PBE gives a 2D form of BiBrI$_{5}$Sb (remark: doubtful) an ionisation energy of 6.45 eV.
HSE06@PBE gives strontium hydride bromide in P4/nmm a calculated bandgap of 4.91 eV.
SevenNet-0 (machine-learned potential) predicts that CoCu4 in C2/m has an atomic volume of 11.7 A^3/atom.
PET-MAD-S 1.6+D3(BJ) (machine-learned potential) gives InSbSeTe$_{2}$ in R3m a ΔH$_{f}$ of -0.35 eV atom⁻¹.
RPBE gives Fe$_{3}$NTi in Pm$\bar{3}$m a total magnetic moment per atom of 0.29 μ_B/atom.
PBE predicts that the Pb$_{6}$S$_{5}$Se(100) surface in C2/m (d$_{slab}$ = 19.2 Å) has an ionisation energy of 4.28 eV.
HSEsol gives the rhombohedral aluminum carbide(11$\bar{2}$0) surface in R$\bar{3}$m (d$_{slab}$ = 8.3 Å) an electron affinity of 3.61 eV.
rev-vdW-DF2 gives nickel metavanadate in C2/m (remark: doubtful) a m$_{h}$* (harmonic average over directions) of 3.889 m_0.
RPBE+D3 gives AlInO$_{3}$ in R32 an atomic volume of 10.9 A^3/atom.
PBE predicts that the CoSi$_{2}$TiZr(100) surface in I$\bar{4}$m2 (d$_{slab}$ = 5.7 Å) has a surface energy per unit area of 1.80 J/m^2.
r2SCAN predicts that the (010) surface of W3Mo in Cmmm (6.7 Å film) has a surface energy per unit area of 3.46 J/m^2.
PBE predicts that a (100) film of CaBGeP (about 8 Å thick (on the ordered crystal's own axes), with Si for the outermost Ge) has a DOS near E$_{F}$ (about ±0.2 eV) of 0.255 states/eV per atom.
r2SCAN gives a phosphorus-for-oxygen substitution (site 2 of 7) in GeInO$_{7}$ScSi in P1 (1 out of 21) (remark: doubtful: it includes the strain energy of another functional's geometry) a ΔE$_{sub}$ of 5.68 eV.
PBEsol predicts that the BiGe$_{2}$SbTe$_{5}$(010) surface in Cm (d$_{slab}$ = 12.1 Å) has an ionisation energy of 4.61 eV.
r2SCAN predicts that the AlCMoTi(11$\bar{2}$0) surface in P$\bar{3}$m1 (d$_{slab}$ = 4.5 Å) has a DOS near E$_{F}$ (about ±0.2 eV) of 0.630 states/eV per atom.
HSE06@PBE predicts that the (001) surface plane of stishovite (silica) (d$_{slab}$ = 6.7 Å) has an electron affinity of 3.87 eV. Measurements on SiO2 (amorphous) find an electron affinity of 0.9 eV (300 K, approximate).
PET-OMat-S (machine-learned potential) gives the B2 AlIr(110) surface in Pm$\bar{3}$m (d$_{slab}$ = 6.3 Å) a surface energy per unit area of 1.89 J/m^2.
PBE gives a (110) thin film of iron platinum (roughly 11 Å in thickness, corresponding to a {100} face of the cubic parent) a DOS near E$_{F}$ (about ±0.2 eV) of 0.853 states/eV per atom and a maximum atom-resolved spin moment of 3.298 Bohr magnetons.
PET-MAD-S 1.6 (machine-learned potential) gives Cd$_{3}$Pd in Pm$\bar{3}$m an atomic volume of 18.6 A^3/atom.
r2SCAN gives a neutral Se-on-Bi antisite (site 1 of 3) in a sheet of Bi3SbSeTe5 (20-atom cell) a thickness d from the bottommost to the topmost atom of 7.749 Å, an average outward relaxation of the first-neighbor shell around the defect of 0.036 Å and a maximum displacement of a host atom from its unrelaxed position of 0.719 Å.
SevenNet-0 (machine-learned potential) predicts that O$_{6}$RuSnSr$_{2}$ in I4/m (remark: not the ground state) has a ΔH$_{f}$ of -1.98 eV atom⁻¹.
PBE gives a neutral hydrogen vacancy defect in potassium magnesium hydride in Pm$\bar{3}$m (40 atoms/cell) (remark: doubtful) a net spin magnetisation per cell of 1 Bohr magnetons.
spline MEAM (force field) gives the tungsten(311) surface in Im$\bar{3}$m (d$_{slab}$ = 5.8 Å) a surface energy per unit area of 3.53 J/m^2. Experiment gives W (bcc, Im-3m) a mean surface energy of 2.8 J/m².
revPBE gives a neutral nitrogen vacancy defect (6-fold site) in BrN$_{3}$SnTi$_{2}$ in P4/mmm (28 atoms/cell) a DOS near E$_{F}$ (about ±0.4 eV) of 0.467 states/eV per atom.
PBEsol predicts that Fe substituting for Cd (site 2 of 2) in AgCd2AlTe4 in Amm2 (25% Fe) (remark: doubtful: the moment doesn't fit the electron count, so bands are partly filled on this k-mesh) has a net spin magnetisation per cell of 3.714 Bohr magnetons and a maximum atom-resolved spin moment of 3.005 Bohr magnetons.
vdW-DF-cx predicts that the (100) surface of Mo2Re in Fmmm (7.8 Å film) has a calculated bandgap of 0.00 eV. Measurements on bulk Mo2Re (phase not stated) find a band gap of 0 eV (a metal, no gap).
SevenNet-l3i5 (machine-learned potential) gives hexagonal molybdenum phosphide an atomic volume of 14.6 A^3/atom. Experiment gives it a volume of 14.35 Å³/atom (diffraction).
PBE+D3(BJ) gives Sn substituting for Ga (site 1 of 5) in Ga5AlP6 in P3m1 (5% Sn) a calculated E$_{LUMO}$ − E$_{HOMO}$ of 0.000 eV.
revTPSS gives Al$_{6}$Cu$_{2}$Ru in P$\bar{3}$m1 a DOS near E$_{F}$ (about ±0.4 eV) of 0.378 states/eV per atom.
PBE+D3(BJ) gives the AlAs$_{2}$Ga$_{2}$Sb(11$\bar{2}$0) surface in P3m1 (d$_{slab}$ = 6.3 Å) an electron affinity of 4.72 eV.
PBEsol+D3 gives a neutral Mg-on-Al antisite in T2-MgAl2C2 in P-3m1 (30-atom cell, from the pure elements) (remark: doubtful: it includes the strain energy of another functional's geometry) an E$_{f}$ of 2.01 eV.
PBEsol gives Li substituting for Ni (site 1 of 2) in CoNi3Si8 in Cmmm (1 in 6) a ΔE$_{sub}$ of 2.74 eV.